Calculated properties

cubic Laves phase MgZn2 was studied in DFT (PBEsol), where its formation energy equals -0.14 eV/atom. In experiments on MgZn2 (P63/mmc), the formation enthalpy is -41.4 kJ/mol (298 K, acid solution calorimetry).
SnGeSb2Te5 (space group R3m, #160) (-2.4% (0001) biaxial strain) was studied in vdW-DF-cx, where its calculated band gap equals 0.00 eV.